Computed values

When ScZrN2 [R-3m, rhombohedral] is calculated with r2SCAN meta-GGA, the electron phonon coupling lambda is 0.54, the three lowest branches share of lambda is 30 %, the superconducting temperature is 4.3 K, the superconducting temperature anisotropic is 4.1 K, the superconducting temperature by McMillan's formula is 4.8 K and the superconducting temperature by Allen and Dynes formula is 4.9 K. We ran r2SCAN meta-GGA on Ho2Ni2Pb [Cmmm] and found that its electron phonon coupling lambda is 0.40, its three lowest branches share of lambda is 37 %, its superconducting temperature without 4f moments is 0.19 K, its superconducting temperature anisotropic without 4f moments is 0.24 K, its superconducting temperature by McMillan's formula without 4f moments is 0.23 K and its superconducting temperature by Allen and Dynes formula without 4f moments is 0.23 K. When SrAg2Al5 [Immm, orthorhombic] is calculated with r2SCAN meta-GGA, the electron phonon coupling lambda is 0.34, the three lowest branches share of lambda is 25 %, the superconducting temperature is 0.00 K, the superconducting temperature anisotropic is 0.00 K, the Sommerfeld coefficient with phonon enhancement is 6.4 mJ/(K² mol of formula units) and the states of both spins at Fermi level is 0.25 per eV per atom. We ran PBEsol + SOC on YRu4Sn6 [I-42m] and found that its electron phonon coupling lambda is 0.41, its three lowest branches share of lambda is 18 %, its superconducting temperature is 0.30 K, its superconducting temperature anisotropic is 0.30 K, its superconducting temperature by McMillan's formula is 0.35 K and its superconducting temperature by Allen and Dynes formula is 0.35 K. We ran r2SCAN meta-GGA on Y2Ir2Cu [Immm, orthorhombic] and found that its electron phonon coupling lambda is 0.47, its three lowest branches share of lambda is 40 %, its superconducting temperature is 0.62 K, its superconducting temperature anisotropic is 0.93 K, its superconducting temperature by McMillan's formula is 0.70 K and its superconducting temperature by Allen and Dynes formula is 0.71 K. We ran r2SCAN meta-GGA on CdI2-type rhodium ditelluride and found that its electron phonon coupling lambda is 0.85, its three lowest branches share of lambda is 68 %, its superconducting temperature is 3.9 K, its superconducting temperature anisotropic is 4.1 K, its superconducting temperature by McMillan's formula is 4.3 K and its superconducting temperature by Allen and Dynes formula is 4.5 K. Experimentally, RhTe2 (pyrite type, Pa-3) has a superconducting temperature of 1.51 K (low-temperature modification). When LaRh2Ga2 [P4/nmm, tetragonal] is calculated with r2SCAN meta-GGA, the electron phonon coupling lambda is 0.90, the three lowest branches share of lambda is 57 %, the superconducting temperature is 3.5 K, the superconducting temperature anisotropic is 3.8 K, the superconducting temperature by McMillan's formula is 3.8 K and the superconducting temperature by Allen and Dynes formula is 4.0 K. In experiments on LaRh2Ga2 (P4/nmm), the electron–phonon coupling constant is 0.641 (polycrystal, by McMillan's formula, McMillan formula). We ran r2SCAN meta-GGA on Y5P4S [I4/m] and found that its electron phonon coupling lambda is 0.16, its three lowest branches share of lambda is 9 %, its superconducting temperature is 0.00 K, its superconducting temperature anisotropic is 0.00 K, its Sommerfeld coefficient with phonon enhancement is 4.8 mJ/(K² mol of formula units) and its states of both spins at Fermi level is 0.18 per eV per atom. We ran r2SCAN meta-GGA on Nb5Sb4 [I4/m] and found that its electron phonon coupling lambda is 0.37, its three lowest branches share of lambda is 19 %, its superconducting temperature is 0.13 K, its superconducting temperature anisotropic is 0.18 K, its superconducting temperature by McMillan's formula is 0.16 K and its superconducting temperature by Allen and Dynes formula is 0.16 K. When it is measured, the superconducting temperature is 8.6 K. We ran PBEsol + SOC on SrHgSn [P63mc, hexagonal] and found that its electron phonon coupling lambda is 0.17, its three lowest branches share of lambda is 32 %, its superconducting temperature is 0.00 K, its superconducting temperature anisotropic is 0.00 K, its Sommerfeld coefficient with phonon enhancement is 1.1 mJ/(K² mol of formula units) and its states of both spins at Fermi level is 0.13 per eV per atom. When ThNi2B2C [I4/mmm, tetragonal] is calculated with r2SCAN meta-GGA, the electron phonon coupling lambda is 0.78, the three lowest branches share of lambda is 36 %, the superconducting temperature is 7.4 K, the superconducting temperature anisotropic is 11 K, the superconducting temperature by McMillan's formula is 8.5 K and the superconducting temperature by Allen and Dynes formula is 8.9 K. When it is measured, the superconducting temperature is 8 K (LuNi2B2C type). When Ho2OsGe2 [C2/m, monoclinic] is calculated with r2SCAN meta-GGA, the electron phonon coupling lambda is 0.52, the three lowest branches share of lambda is 24 %, the superconducting temperature without 4f moments is 1.0 K, the superconducting temperature anisotropic without 4f moments is 1.2 K, the superconducting temperature by McMillan's formula without 4f moments is 1.2 K and the superconducting temperature by Allen and Dynes formula without 4f moments is 1.2 K. We ran r2SCAN meta-GGA on LaAg2Zn3 [P6/mmm] and found that its electron phonon coupling lambda is 0.59, its three lowest branches share of lambda is 35 %, its superconducting temperature is 1.5 K, its superconducting temperature anisotropic is 1.8 K, its superconducting temperature by McMillan's formula is 1.7 K and its superconducting temperature by Allen and Dynes formula is 1.7 K. We ran PBEsol + SOC on BaAuZn2Ge [I4mm] and found that its electron phonon coupling lambda is 0.43, its three lowest branches share of lambda is 42 %, its superconducting temperature is 0.28 K, its superconducting temperature anisotropic is 0.30 K, its superconducting temperature by McMillan's formula is 0.33 K and its superconducting temperature by Allen and Dynes formula is 0.34 K. When SrAg2Si2 [I4/mmm, tetragonal] is calculated with r2SCAN meta-GGA, the electron phonon coupling lambda is 0.26, the three lowest branches share of lambda is 21 %, the superconducting temperature is 0.00 K, the superconducting temperature anisotropic is 0.00 K, the Sommerfeld coefficient with phonon enhancement is 4.1 mJ/(K² mol of formula units) and the states of both spins at Fermi level is 0.28 per eV per atom. We ran r2SCAN meta-GGA on Ca3PtAl3Ge2 [P-62m, hexagonal] and found that its electron phonon coupling lambda is 0.28, its three lowest branches share of lambda is 14 %, its superconducting temperature is 0.00 K, its superconducting temperature anisotropic is 0.00 K, its Sommerfeld coefficient with phonon enhancement is 7.9 mJ/(K² mol of formula units) and its states of both spins at Fermi level is 0.29 per eV per atom.